{"formula": "BiAsSe3", "sg": "R3m", "xc": "HSE06+D3", "calculated electronic band gap [eV]": 0.57}
{"formula": "NaSbF6", "sg": "Fm-3m", "xc": "HSE06", "calculated minimum direct band gap [eV]": 7.74, "calculated Eg^SOC [eV]": 7.74}
{"formula": "SbTa3 (310) surface", "sg": "#223", "xc": "r2SCAN", "surface energy per unit area [J/m2]": 2.21}
{"formula": "monoclinic hafnia", "sg": "#14", "xc": "HSE06", "calculated minimum direct band gap [eV]": 5.76, "calculated Eg^SOC [eV]": 5.68, "lab value": "smallest direct gap = 5.61 eV (monoclinic, powder, 300 K, diffuse reflectance), band gap = 6.0 eV (monoclinic, approximate)"}
{"formula": "Al7Ru8IrO32", "sg": "P-1", "xc": "r2SCAN", "remark": "the magnetic order is undecided", "net spin moment [μB/atom]": 0.00}
{"formula": "GaSiTa4", "sg": "#124", "xc": "r2SCAN", "ρ [g/cm³]": 13.88, "E_compound − E_competing phases [meV/atom]": 10, "atomisation energy per atom [eV atom⁻¹]": 7.02, "N(EF) [per eV per atom]": 0.54}
{"formula": "La2MgRu2 (11-1) surface", "sg": "#15", "xc": "the study of adsorption in HSE06 (starting from r²SCAN's structures)", "HSE06-calculated hydrogen adsorption energy ΔE_H [eV]": -1.133}
{"formula": "Pd2SnSr2", "sg": "#43", "xc": "r²SCAN+rVV10", "heat of formation [eV atom⁻¹]": -0.78}
{"formula": "ullmannite-type IrSbSe", "sg": "P213", "xc": "r²SCAN+rVV10", "shear modulus μ [GPa]": 92, "E [GPa]": 229}
{"formula": "O4RuZn", "sg": "#13", "xc": "r²SCAN+U", "V/N [Å^3/atom]": 10.6}
{"formula": "CaO11Si4V", "sg": "#33", "xc": "r²SCAN+U", "ρ [g/cm³]": 2.42, "E_compound − E_competing phases [meV/atom]": 59}
{"formula": "Co2Ge3Se3", "sg": "R-3", "xc": "HSE06", "calculated electronic band gap [eV]": 1.15}
{"formula": "Ca7MnNi12O32", "sg": "#8", "xc": "r²SCAN+U", "heat of formation [eV atom⁻¹]": -1.54}
{"formula": "Cu2HgS3SeSi", "sg": "#8", "xc": "an optimally tuned hybrid (PBE-based)", "optimally tuned αSR [%]": 27.0, "quadratic spread of the Wannier function used to tune the functional [Å²]": 0.68}
{"formula": "Cu3S2TaTe2", "sg": "#35", "xc": "HSE06+D3", "V/N [Å^3/atom]": 22.2}
{"formula": "CuGaOS", "sg": "#14", "case": "interstitial Al atom", "xc": "a hydrogen-like model (on r²SCAN's band mass)", "remark": "a hydrogen-like estimate", "donor ionization energy [eV]": 0.03}
{"formula": "Cs5IP2 (102) surface", "sg": "#140", "xc": "the study of adsorption in HSE06 (starting from r²SCAN+rVV10's structures)", "HSE06 adsorption energy of CO [eV]": -1.12}
{"formula": "As16BiMg16P15Sn16", "sg": "#5", "xc": "HSEsol", "heat of formation [eV atom⁻¹]": -0.35}
{"formula": "NaGaTe2", "sg": "I4/mcm", "xc": "r²SCAN+rVV10", "shear modulus μ [GPa]": 11, "E [GPa]": 28}
{"formula": "Mn2O6WZn", "sg": "#146", "case": "neutral vacancy on the O sublattice, at the O-rich extreme", "xc": "r2SCAN", "E_form [eV]": 4.59}
{"formula": "Ga2N4Sr3", "sg": "#52", "xc": "r²SCAN+rVV10", "heat of formation [eV atom⁻¹]": -0.85}
{"formula": "SnBi", "sg": "I-4m2", "xc": "r²SCAN+rVV10", "ρ [g/cm³]": 8.97, "E_compound − E_competing phases [meV/atom]": 91, "atomisation energy per atom [eV atom⁻¹]": 2.92, "N(EF) [per eV per atom]": 0.53}
{"formula": "Mn2Pd7Sn3 (01-14) surface", "sg": "#164", "xc": "r2SCAN", "workfunction [eV]": 4.54}
{"formula": "O7SbSm3", "sg": "#63", "xc": "r2SCAN", "heat of formation [eV atom⁻¹]": -3.17}
{"formula": "AlCo4Mn3", "sg": "#139", "xc": "r²SCAN+rVV10", "V/N [Å^3/atom]": 11.3}
{"formula": "BFe4Lu", "sg": "#191", "xc": "r2SCAN", "heat of formation [eV atom⁻¹]": -0.19}
{"formula": "CSb31Si16Zn16 (111) surface", "sg": "#5", "xc": "r2SCAN", "surface energy per unit area [J/m2]": 0.66}
{"formula": "BiO2Rb", "sg": "#15", "xc": "G0W0 from r²SCAN (with r²SCAN's spin-orbit coupling added)", "calculated minimum direct band gap (G0W0+SOC) [eV]": 3.74, "calculated energy difference between the lowest direct and fundamental quasiparticle gaps (G₀W₀ including spin–orbit coupling) [eV]": 0.00}
{"formula": "AlO6Ru2", "sg": "#150", "xc": "r2SCAN", "remark": "the magnetic order is undecided", "net spin moment [μB/atom]": 0.00}
{"formula": "In4LiPd", "sg": "#140", "xc": "r²SCAN+rVV10", "net spin moment [μB/atom]": 0.00}
{"formula": "CdTe", "sg": "P6222", "xc": "G0W0 with spin-orbit coupling", "calculated electronic band gap [eV]": 0.95, "lab value": "CdTe (cubic, F-43m): band gap = 1.45 eV"}
{"formula": "barium cadmium tantalate", "sg": "#164", "xc": "r2SCAN", "V/N [Å^3/atom]": 14.6}